In2Al2PSb2As in C2
functional: PBEsol
bulk elastic modulus: 58 GPa

FePt3 in #123
functional: HSE06
DOS near EF (about ±0.4 eV): 0.461 states/eV per atom
spin polarization around the Fermi energy: -4.42 %
maximum local spin moment: 3.916 μB
measured: FePt3 (Pm-3m): ordered moment 3.3 μB (for Fe)

Pb3Nb2O8 in R-3m, on the lattice of Ba3Nb2O8
functional: DD-RSH-CAM
computed E_gap: 5.2 eV
measured: unstrained Pb3Nb2O8 (phase not stated): band gap 2.72 eV

TiNbSe4 in #164
functional: rev-vdW-DF2
second-order elastic constant C33: 45.63 GPa
second-order elastic constant C44: 15.72 GPa
Poisson's ratio (Voigt–Reuss–Hill average): 0.227

SrAgO2 in #123, +1.6% [001] uniaxial strain, lateral dimensions fixed
functional: BEEF-vdW
remark: without LO-TO splitting
maximum zone-center phonon frequency (no LO-TO splitting): 511 1/cm

wurtzite AlSb in #186, +0.75% isotropic strain within the (0001) plane
functional: PBEsol
energy difference ΔE with respect to the unstrained lattice: 1.194 meV atom⁻¹
average in-plane stress (tensile positive): 0.879 GPa

RbScSbH in #156
functional: PBEsol
volume: 30 Å³ per atom

At2I in #5
functional: r2SCAN+D3(BJ)
hole effective mass mh* harmonically averaged over directions: 1.455 m_0
Hill shear modulus: 4.58 GPa
VRH-averaged elastic modulus E: 12.01 GPa
Poisson's ratio (Voigt–Reuss–Hill average): 0.311

ScPt2Ga4 in R-3m
functional: HSE06
volume: 17 Å³ per atom

Cd2HgZnSe4 in #82
functional: MACE-MPA-0 (machine-learned potential)
polycrystalline shear wave velocity: 1.598 km s⁻¹
Debye temperature from elastic constants: 174.7 K

Ba2MgCaSe4 in #10
functional: r2SCAN
volume: 30 Å³ per atom

Zn4Se3Te in Cm
functional: r2SCAN+SOC
remark: doubtful: it includes the strain energy of another functional's geometry
ΔEf: -0.7 eV atom⁻¹

ordered Cd0.25Zn0.75Se in #115
functional: rSCAN
computed lowest direct band-gap energy E_dir: 1.457 eV
measured: Cd0.25Zn0.75Se (alloy, F-43m): band gap 2.46 eV (film, 15 K, photoluminescence)

Ba4SbBr5 in #71
functional: vdW-DF-cx
ΔEf: -2.3 eV atom⁻¹

CdZn3W4O16 in #3, -1% isotropic strain within the (100) plane
functional: r2SCAN
εs: 17

chalcostibite CuSbS2, at p = 2 GPa
functional: PBEsol
computed lowest direct band-gap energy E_dir: 0.980 eV
measured: CuSbS2 (Pnma) at ambient pressure: smallest direct gap 1.45 eV (powder, diffuse reflectance)